First-principles data

| Crystal | Space group | System | Method | Mean atomic volume [A^3/atom] | expt. |
|---|---|---|---|---|---|
| wurtzite CdS | #186 | - | r2SCAN+D3(BJ) | 25.0 | volume = 25.12 Å³/atom (diffraction) |
| Sr2ZrTiO6 | Pmm2 | - | PET-OMat-S (machine-learned potential) | 13.6 | - |
| Ru2FeSn | Fm-3m | - | AM05 | 14.6 | volume = 14.91 Å³/atom (diffraction) |
| CuIn5S4Se4 | Cmm2 | -3% uniaxial strain along [010] | PET-OMat-S+D3(BJ) (machine-learned potential) | 25.4 | - |
| Sr2ZrHfO6 | I4/m | +3% biaxial strain in the (110) plane | PET-OMat-S (machine-learned potential) | 14.7 | - |
| TiSn3S7Se | P3m1 | -0.8% uniaxial strain along [1-100] | PET-OMat-S+D3(BJ) (machine-learned potential) | 22.0 | - |
| PbSiSb₂ | #156 | - | DFT (PBEsol) | 31.9 | - |
| VSe₂ | #164 | - | PBE+D3(BJ) | 18.8 | - |
| CuAu-ordered AgInSe₂ | #115 | +1.5% biaxial strain in the (110) plane | DFT (PBEsol) | 27.4 | unstrained AgInSe2 (I-42d): volume = 27.27 Å³/atom (diffraction) |
| KInClBr | #99 | +1% biaxial strain in the (100) plane | DFT (PBE) | 30.2 | - |
| Na | I4/mmm | - | PET-OMat-S (machine-learned potential) | 36.9 | Na (Im-3m): volume = 39.49 Å³/atom (293 K, diffraction) |
| NbZrO₄ | #123 | +2.4% uniaxial strain along [110] | MACE-MPA-0 (machine-learned potential) | 11.1 | - |
| GaGe | #119 | - | PBE+SOC | 19.2 | - |
| MgCdZn₂S₄ | #156 | - | MACE-MPA-0 (machine-learned potential) | 22.4 | - |
| Mg₂Cd₆S₃Se₅ | #8 | - | DFT (PBE) | 27.6 | - |
| BaNiO3-type BaTiS₃ | - | at 1.5 GPa | DFT (PBE) | 22.6 | BaTiS3 (P63/mmc) at ambient pressure: volume = 22.92 Å³/atom (diffraction) |